First-principles data

With HSE06 hybrid DFT, we obtain for a (110)-oriented surface of BiNbO4 (Cmc21) (7.6 Å film) (remark: doubtful) a surface energy σ of 0.39 J m⁻².
With MACE-MPA-0 (machine-learned potential), we obtain for SrCaSO (I41md) a cell volume per atom of 20.8 A^3/atom.
Calculations on a (100)-oriented surface of CeRuAsO (P4/nmm) (4.1 Å film) with MS-B86bl yield a total magnetic moment per atom of 0.22 Bohr magnetons per atom.
Calculations on a gallium atom occupying a tin lattice site in a sheet of ZrSnSe4 (25% Ga) with r2SCAN meta-GGA yield an out-of-plane distance between the outermost atoms of 3.498 Å and a ΔA_atom/A_atom of -1.318 %.
Calculations on Pd5Sn (Cmme) with PET-OMat-S (machine-learned potential) yield a formation energy of -0.36 eV/atom.
With GAM, we obtain for neutral fluorine in an interstitial position in spinel MnO2 (24-atom cell, O-rich) (remark: not the ground state; doubtful: it includes the strain energy of another functional's geometry) an E_f of 1.99 eV.
Calculations on an indium atom occupying a zinc lattice site in Cd3ZnSe4 (P-43m) (1 in 4) with GGA-PBEsol yield a substitution energy of 0.89 eV.
Calculations on a thin film exposing the (100) face of Fr2SnI4 (about 9 Å thick (on the ordered crystal's own axes), with Br for the outermost I) with HISS yield a valence band maximum below the vacuum level of 5.18 eV.
Calculations on neutral interstitial scandium in MgSc2MoO6 (R3) (40-atom cell, from the pure elements) with WC (remark: doubtful: it includes the strain energy of another functional's geometry) yield an E_f of -1.37 eV.
Calculations on neutral interstitial lead in Pb4CdS5 (Immm) (30-atom cell, from the pure elements) with MS0 (remark: doubtful: it includes the strain energy of another functional's geometry) yield an E_f of 2.17 eV.
With GGA-PBEsol, we obtain for Cu2TiF6 (P-31m) a threshold energy for strong absorption (10 per micrometer) of 0.911 eV, a reflectivity R(λ = 589 nm) of 7.443 %, a real part of the complex refractive index at 589 nm of 0.911, a k (589 nm) of 0.534, a real part of the complex refractive index at 193 nm of 1.860 and a k (193 nm) of 0.678.
Calculations on Zr2ZnIn (I4/mmm) with GGA-PBEsol yield a Debye temperature (elastic) of 296.8 K.
Calculations on a neutral strontium vacancy in Sr2PdNi3Sn4 (P-4m2) (30-atom cell, from the pure elements) with AM05 (remark: doubtful: it includes the strain energy of another functional's geometry) yield an E_f of 3.91 eV.
With EAM (force field), we obtain for Mg4Pt2PdAu (R-3m) a c11 of 204.0 GPa, a c12 of 97.06 GPa, a c13 of 66.37 GPa, a c33 of 235.7 GPa and a c44 of 23.99 GPa.
Calculations on a (100)-oriented surface of Fe2Co3Ni2 (C2/m) (3.8 Å film) with HSE06 hybrid DFT (remark: doubtful) yield a work function of 3.86 eV.
With DFT-LDA, we obtain for the (10-10) surface of Zr3IrNi2Zn3 (P-62m) (12.2 Å film) a work function of 3.55 eV.
Calculations on a (001)-oriented surface of TaNb2O6 (P42/mnm) (13.1 Å film) with HSE06 hybrid DFT yield a computed band gap of 0.00 eV.
Calculations on the (110) surface of Cr4SnS8 (F-43m) (10.6 Å film) with GGA-PBEsol yield a work function of 5.02 eV.
Calculations on Ta2O5 (Cmmm) with HLE17 yield a computed width of the largest electronic gap close to EF of 2.315 eV and a computed HOMO-LUMO gap of 2.315 eV. As measured, Ta2O5 (phase not stated) has a band gap of 3.9 eV.
Calculations on a (010)-oriented surface of Zr2CoSi2 (C2/m) (7.7 Å film) with r2SCAN meta-GGA yield an avg. NN distance rNN of 2.430 Å, a slab thickness between the outermost nuclei of 6.274 Å and a separation of the closest pair of atoms of 2.167 Å.
With r2SCAN meta-GGA, we obtain for SrO (P63/mmc) a cell volume per atom of 20.3 A^3/atom. As measured, SrO (Fm-3m) has a volume of 17.01 Å³/atom (diffraction).
With MS-B86bl, we obtain for SnPtGe (F-43m) a density of states within about 0.4 eV of the Fermi energy of 0.394 states/eV per atom.
Calculations on neutral oxygen in an interstitial position in ZrMoAl6 (P4/mmm) (32-atom cell) with HSE06 hybrid DFT yield a density of states within about 0.4 eV of the Fermi energy of 0.198 states/eV per atom.
Calculations on La2Rh3ZnP4 (P-4m2) with HSE06 hybrid DFT yield a density of states within about 0.4 eV of the Fermi energy of 0.271 states/eV per atom.
With HSE06 hybrid DFT, we obtain for Cs2KRbTeSe5 (Cm) a computed band gap of 1.76 eV.
With GGA-PBEsol, we obtain for TaNb7N12 (Pm) (remark: doubtful: the cells may differ in a second way, such as a distortion that only some of them made, so their differences needn't come from the stated change) a density of states within about 0.4 eV of the Fermi energy of 0.281 states/eV per atom and a formation energy referenced to the Pnma phases of Ta2N3 and Nb2N3 of -0.571 meV atom⁻¹.
With HISS, we obtain for a (100)-oriented surface of Mo4Cr3 (I4/mmm) (6.0 Å film) a computed band gap of 0.00 eV.
With GGA-PBEsol, we obtain for an indium atom occupying a germanium lattice site in BaSrGeSe4 (P21/m) (1 in 4) (remark: doubtful) a substitution energy of 0.30 eV.
Calculations on Ti3W2Zn (P4/mmm) with HSEsol yield a density of states within about 0.2 eV of the Fermi energy of 0.922 states/eV per atom.
Calculations on I substituting for Se in MgCu2SnSe4 (P-42m) (3.12% I) with r2SCAN meta-GGA yield a density of states within about 0.4 eV of the Fermi energy of 0.099 states/eV per atom.
Calculations on TaCo2Al5 (I4/mmm) with GGA-PBEsol (remark: without LO-TO splitting) yield a top zone-centre optical mode of 394 cm^-1.
Calculations on neutral interstitial palladium in PdZrMoSe6 (Cm) (27-atom cell, from the pure elements) with rVV10 yield an E_f of 0.09 eV.